Computed values

Q: What does PBEsol give for LaFeAl4 in Pmma?
A: The compression modulus is 89 GPa.

Task: estimate the r2SCAN result for La4NiPdN4 in Cmmm.
Answer: compression modulus 118 GPa

Task: estimate the PBEsol result for Si2GeSn in Ama2.
Answer: compression modulus 64 GPa

Q: What does MACE-MPA-0 (machine-learned potential) give for Co4PtNi15 in P4/mmm?
A: The compression modulus is 222 GPa.

Q: What does PBEsol give for AgCuAu2Sn2 in Cmme?
A: The compression modulus is 103 GPa.

Task: estimate the PBEsol result for VZnGa2 in I-4m2.
Answer: compression modulus 129 GPa

Task: estimate the PBEsol result for Ca2Cu4SiGe in P-3m1.
Answer: compression modulus 70 GPa

Task: estimate the MACE-MPA-0 (machine-learned potential) result for ZrCuGa in P-6m2.
Answer: compression modulus 104 GPa

Task: estimate the SevenNet-0 (machine-learned potential) result for LaLu2NbO7 in Cmcm.
Answer: compression modulus 132 GPa

Task: estimate the PBEsol result for KRb2Tl3I6 in C2/m (remark: doubtful: it relaxed to a cell whose proportions differ from the given one's by over 8%).
Answer: compression modulus 14 GPa

Task: estimate the PBEsol result for α-AgGaO2 in R-3m.
Answer: compression modulus 156 GPa
Experimentally, AgGaO2 (R-3m) has a bulk modulus of 172 GPa (delafossite, powder, high-pressure X-ray diffraction).

Task: estimate the r2SCAN result for Na2ScSbSe4 in P2/m.
Answer: compression modulus 44 GPa

Q: What does SevenNet-l3i5 (machine-learned potential) give for GdLa2O3 in P-3m1?
A: The compression modulus is 142 GPa.

Q: What does PET-OMat-S+D3(BJ) (machine-learned potential) give for ordered Mg0.5Zn0.5Se in P3m1?
A: The compression modulus is 55 GPa.

Task: estimate the SevenNet-0 (machine-learned potential) result for Co6ZnCd2Si3 in Cmmm.
Answer: compression modulus 193 GPa

Q: What does PET-OMat-S (machine-learned potential) give for CaMgLa4Se2S4 in Pm?
A: The compression modulus is 65 GPa.

Task: estimate the MACE-MPA-0 (machine-learned potential) result for TiV7O16 in P1.
Answer: compression modulus 165 GPa

Task: estimate the HSE06 result for Ti3Nb3GeSi2 in P-62m.
Answer: compression modulus 182 GPa

Task: estimate the PBEsol result for ZrTa3W8 in P3m1.
Answer: compression modulus 258 GPa

Task: estimate the Stillinger-Weber (force field) result for CdHgZn2Te4 in P-4m2.
Answer: compression modulus 47 GPa

Q: What does SevenNet-l3i5 (machine-learned potential) give for ZrV6Fe2 in C2/m?
A: The compression modulus is 148 GPa.

Task: estimate the r2SCAN result for RuP in C2/m.
Answer: compression modulus 218 GPa

Q: What does MACE-MPA-0 (machine-learned potential) give for BaCu2P2 in P4/nmm?
A: The compression modulus is 70 GPa.

Q: What does PBEsol give for Y2Ir4RhB4 in Fmmm?
A: The compression modulus is 223 GPa.